Formula & Space group & Case & Method & Calculated smallest valence-to-conduction band gap at the same k-point [eV] & expt. \\
\hline
Pb3S2Se & P-3m1 & - & HISS+SOC & 0.272 & - \\
triclinic LaYO$_4$ & No. 1 & - & HSE06 & 4.803 & - \\
rhombohedral K$_4$CdP$_2$ & No. 166 & - & HSE06@PBE & 1.624 & - \\
LiZrIrPb & F-43m & on the lattice of LiZrIrSn & HSE06 & 2.651 & - \\
rhombohedral InAl$_4$P$_3$Bi$_2$ & No. 160 & - & r²SCAN & 0.160 & - \\
rhombohedral BTO & - & +2.4% biaxial strain in the (0001) plane, other dimensions held & PBEsol+U & 2.244 & unstrained BaTiO3 (P4mm): smallest direct gap 3.05 eV (298 K, optical absorption) \\
rhombohedral aluminum nitride & No. 160 & - & HSE06 & 5.577 & AlN (F-43m): smallest direct gap 5.93 eV (film, spectroscopic ellipsometry) \\
monoclinic CaGe$_3$S$_4$ & No. 6 & -2.4% biaxial strain in the (010) plane & rVV10 & 0.703 & - \\